Computed values

According to r2SCAN, Cs4Pt2S2TeSe [Cm, No. 8] has a hole mass (harmonic mean over directions) of 1.128 m_e, a highest zone-centre vibration of the computed cell of 304.2 cm⁻¹ and an energy of mixing from Cs2PtSSe and Cs2PtSTe in the Imm2 structure of 4.503 meV/atom.
At the r2SCAN level, CaZn4S5 [I-4m2, No. 119] (in the CaZn4Se5 lattice) shows a static dielectric constant of 11.5.
According to r2SCAN, Zr6Ti4ZnAg [I4/mmm, No. 139] has a lowest optical phonon at the zone centre (negative if imaginary) of 75.66 cm⁻¹.
At the MACE-MPA-0+D3(BJ) (machine-learned potential) level, InGaO3 [Cmc21, No. 36] (under uniaxial strain of +0.75% in the [100] direction) shows a volume of 12.8 Å³/atom. Measurements on unstrained InGaO3 (P63/mmc) find a volume of 11.42 Å³/atom (diffraction).
According to HSE06, MoO2 [Fm-3m, No. 225] has a calculated band gap of 2.52 eV.
At the PBEsol level, Sr2LuBiO6 [C2/m, No. 12] (remark: doubtful) shows a mean electron effective mass of 0.47 m_e.
According to PBEsol, Cs2Hg2Br2I3Cl [Pm, No. 6] has a volume of 43.2 Å³/atom.
At the HSE06 level, Ba2TiSnS6 [Fm-3m, No. 225] shows a longitudinal speed of sound in a polycrystal of 5.312 km/s, a transverse speed of sound in a polycrystal of 2.938 km/s and an elastic Debye temperature of 339.9 K.
At the r2SCAN level, Sn2O3 [P21/c, No. 14] (-2.25% biaxial strain in (001), no Poisson relaxation) shows a lowest optical phonon at the zone centre (negative if imaginary) of 68.95 cm⁻¹, a mean electronic relative permittivity of 5.882 and a long-wavelength refractive index (mean over directions) of 2.425.
According to r2SCAN, C40 VSi2 [P6222, No. 180] (under uniaxial strain of +1.2% in the [11-20] direction) has a density of states within about 0.2 eV of the Fermi level of 0.537 states/eV per atom, an energy relative to the unstrained cell of 2.073 meV/atom and a uniaxial stress, positive in tension of 4.448 GPa.
According to PBEsol, zircon LuVO4 (+2% [110] uniaxial strain, lateral dimensions fixed) has a calculated band gap of 2.91 eV. Experimentally, unstrained LuVO4 (I41/amd) has a band gap of 3.76 eV (optical absorption).
At the PBEsol level, Ga3BN3As [P3m1] (remark: without LO-TO splitting) shows a highest zone-center phonon frequency of 891 cm-1.
According to EAM (force field), TiTaW6 [Amm2] has a bulk modulus of 253 GPa.
At the PBEsol level, LaAuSe2 [C2/m] (-1% biaxial strain in the (001) plane) shows an energy relative to the unstrained cell of 0.850 meV/atom and a mean in-plane stress, positive in tension of -0.480 GPa.
According to PBEsol+SOC, AgSbSn [I4mm] (remark: doubtful) has a mean Fermi velocity of 7.866 10⁵ m/s.
At the PBEsol level, ordered ZnS0.25Te0.75 [Pmm2, No. 25] shows a volume of 25.5 Å³/atom.